PBEsol gives HfNbTi₂O₈ [Cm] (under biaxial strain of -1.6% in the (100) plane) a lattice constant a of 12.62 Å, a lattice constant b of 3.840 Å, a lattice constant c of 6.568 Å, a density of 5.383 g/cm³, a mean distance to the nearest neighbour of 1.897 Å and a shortest distance from Hf to its first shell of neighbours of 1.964 Å.
r2SCAN+SOC gives Ba₂HfPbO₆ [P4/mmm] (+2.4% uniaxial deformation along [001], cell otherwise fixed) an energy relative to the unstrained cell of 6.916 meV/atom and a uniaxial stress, positive in tension of 5.850 GPa.
PET-OMAD-S (machine-learned potential) predicts that TiWN [Cm] (under biaxial strain of -2.25% in the (001) plane) has a volume of 11.6 Å³/atom.
HSE06@PBE predicts that anhydrite (calcium sulphate) (under biaxial strain of -2.4% in the (001) plane) has a calculated smallest direct gap of 8.903 eV.
As measured, unstrained ZrGeO4 (I41/a) has a volume of 10.41 Å³/atom (diffraction). LDA predicts that ZrGeO4 [I-4m2] (+1.5% biaxial strain in the (110) plane) has a volume of 12.3 Å³/atom.
PBE predicts that sodium cobalt oxide [Pmmn] has a largest spin moment on one atom of 1.595 μB and an energy relative to the R-3m structure of 142.4 meV/atom.
r2SCAN+SOC predicts that rocksalt yttrium monoselenide [Fm3̄m] has a density of states within about 0.2 eV of the Fermi level of 0.493 states/eV per atom and a mean Fermi velocity of 8.527 10⁵ m/s.
PBE gives SrPbHf₂O₆ [Pmm2] (remark: doubtful) a mean electron mass of 1.08 m_e.
r2SCAN gives L12 Ni₃Ga a lowest optical phonon at the zone centre (negative if imaginary) of 183.5 cm⁻¹.
r2SCAN predicts that ZnCdGaAl₃O₈ [R3m] has an energy of formation of -2.56 eV/atom.
When unstrained WN (phase not stated) is measured, the density is 15940 kg/m³. r2SCAN gives tungsten mononitride [P6₃mc] (under biaxial strain of +1% in the (0001) plane) a lattice constant a of 2.932 Å, a lattice constant c of 6.397 Å, a density of 13.79 g/cm³, a mean distance to the nearest neighbour of 1.993 Å, a shortest distance from W to its first shell of neighbours of 1.993 Å and a longest distance from W to its first shell of neighbours of 2.078 Å.
SCAN predicts that ScGaN2 [P3m1] has a hole mass (harmonic mean over directions) of 2.496 m_e.
PBEsol gives wurtzite indium(III) antimonide (under biaxial strain of -1.5% in the (0001) plane) an energy relative to the unstrained cell of 4.614 meV/atom and a mean in-plane stress, positive in tension of -1.450 GPa.
LDA predicts that Hg₃S₂Se [I4̄m2] has a volume of 25.9 Å³/atom.
BLYP predicts that TaNb5N6 [R32] (at 3 GPa) has a calculated band gap of 0.00 eV.
LDA predicts that SnGe₂S₃ [P3m1] (remark: without LO-TO splitting) has a top optical phonon of 262 cm-1.
PET-OMat-S (machine-learned potential) gives Ca2BiNbO6 [P4/mmm] a volume of 15.3 Å³/atom.
PET-MAD-S 1.6 (machine-learned potential) gives MoCu₅ [R3̄c] (under biaxial strain of +3% in the (0001) plane) a volume of 12.8 Å³/atom.
PBE predicts that ordered Sc₀.₅Al₀.₅N [P3m1] has a density of 3.305 g/cm³, a mean distance to the nearest neighbour of 1.962 Å, a lattice constant a of 3.329 Å, a lattice constant c of 15.70 Å and a mean distance from the Sc site to its 4 nearest neighbours of 2.066 Å.
LDA gives ScBiFe2O6 [R3] (-4.5% biaxial strain in the (0001) plane) (remark: doubtful: the run may have ended in a false, metastable or unconverged electronic or spin state) a volume of 10.2 Å³/atom.
MACE-MPA-0 (machine-learned potential) gives PbCaTi₂O₆ [R3m] an energy of formation of -2.85 eV/atom.
r2SCAN predicts that Sc2InAlO6 [R3] (-2% biaxial strain in the (0001) plane) has a volume of 10.8 Å³/atom.
Experimentally, MgCr2O4 (spinel, Fd-3m) at ambient pressure has an ordered moment of 2.2 μB (for Cr). r2SCAN+rVV10 predicts that magnesium chromite [Fd3̄m] (at a pressure of 5 GPa) has a shear modulus (Hill average) of 79.60 GPa, a Young's modulus (Hill average) of 213.2 GPa, an elastic constant C11 of 288.7 GPa, an elastic constant C12 of 187.3 GPa, an elastic constant C44 of 107.7 GPa and a largest spin moment on one atom of 2.884 μB.
MACE-MPA-0 (machine-learned potential) predicts that Pb₂HfTiO₆ [I4/m] (-1.5% [100] uniaxial strain) has a volume of 13.3 Å³/atom.